Mn₂Sr₂O₅ (Pbam), -0.75% biaxial strain in the (010) plane / PBE+U (remark: not the ground state) / highest spin moment of any atom 3.802 μ_B; vs experiment: unstrained Mn2Sr2O5 (Pbam): ordered moment 3.44 μB (for Mn, 20 K, neutron powder diffraction)
FeMnC₂O₆ (R3̄) / PBEsol / highest spin moment of any atom 4.097 μ_B
Cr3CoS4Br4, sheet, +2.4% uniaxial strain along a shortest lattice vector, other dimensions held / PBE+U / highest spin moment of any atom 3.124 μ_B
NbVO₄ (I4̄m2), spins alternating (001) planes / PBE / highest spin moment of any atom 1.374 μ_B
BiNiSc (F4̄3m), on the lattice of YNiBi / PBE / highest spin moment of any atom 0.000 μ_B
ordered Ba₀.₅Sr₀.₅MnO₃ (P6̄m2), -1.2% uniaxial strain along [1-100] / r2SCAN (remark: not the ground state) / highest spin moment of any atom 2.805 μ_B / total energy per atom referenced to zero strain 1.013 meV per atom / uniaxial normal stress (compression negative) -1.809 GPa
CoCdCr4O8 (F-43m), on the lattice of CoZnCr4O8 / PBEsol / highest spin moment of any atom 2.831 μ_B
Fe₂Cs₂As₂O₇ (Imm2) / PBE+U / highest spin moment of any atom 4.180 μ_B
In₂MoRbF₆ (Fm3̄m) / PBEsol / highest spin moment of any atom 2.477 μ_B
Ti₃WO₈ (Cmmm) / PBE / highest spin moment of any atom 0.143 μ_B
VAl₂O₅ (I4₁/amd) / r2SCAN / highest spin moment of any atom 0.970 μ_B
NiPS₃ (C2/m) / LDA / highest spin moment of any atom 0.983 μ_B; vs experiment: ordered moment 1.05 μB (monoclinic layered honeycomb, for Ni, quoted from earlier experiment)
MnHfO2Br2 (Pmm2) / rev-vdW-DF2 / highest spin moment of any atom 4.350 μ_B
ordered MnPS₁.₅Se₁.₅ (R3), +1% biaxial strain in the (0001) plane, other dimensions held / vdW-DF-cx / highest spin moment of any atom 4.318 μ_B; vs experiment: unstrained MnPS1.5Se1.5 (alloy, layered rhombohedral, MnPSe3 type, R-3): ordered moment 4.37 μB (for Mn, 15 K, neutron magnetic PDF)
CaLaV3O7 (P21) / r2SCAN / highest spin moment of any atom 1.860 μ_B
Co₁₂Fe₅Y₂ (R3̄m) / PBE / highest spin moment of any atom 2.560 μ_B
Mn₅O₈ (C2/m), +1% biaxial strain in the (001) plane / PBEsol (remark: doubtful: this method may have relaxed the cell to another structure than the given one) / highest spin moment of any atom 3.964 μ_B / total energy per atom referenced to zero strain 1.193 meV per atom / mean in-plane normal stress in the tension-positive convention 2.201 GPa; vs experiment: unstrained Mn5O8 (C2/m): ordered moment 3.8 μB (for Mn, 9 K, neutron powder diffraction)
Bi₂MnCa (I4̄m2), +1.5% uniaxial strain along [100] / PBEsol / highest spin moment of any atom 3.638 μ_B / total energy per atom referenced to zero strain 1.074 meV per atom / uniaxial normal stress (compression negative) 0.990 GPa; vs experiment: unstrained Bi2MnCa (P4/nmm): ordered moment 3.68 μB (single crystal, for Mn, 50 K, single-crystal neutron diffraction)
H₄CoO₂Cl₂ (C2/m) / PBE / highest spin moment of any atom 2.609 μ_B; vs experiment: ordered moment 3.3 μB (single crystal, for Co, neutron diffraction)
Zn₃CoO₄ (Pm) / r2SCAN / highest spin moment of any atom 2.367 μ_B
VSSe, sheet, +0.5% biaxial strain in its plane / PBE+U / highest spin moment of any atom 1.319 μ_B / total energy per atom referenced to zero strain 0.478 meV per atom / mean normal membrane stress (tension positive) 0.489 N/m
La2Cr2GeO9 (C2/m) / r2SCAN / highest spin moment of any atom 2.350 μ_B
Bi₂Ni₂SrO₈ (R3̄) / PBE+U / highest spin moment of any atom 1.760 μ_B
MnCd₆O₈ (Fm3̄m) / PBE+U / highest spin moment of any atom 3.230 μ_B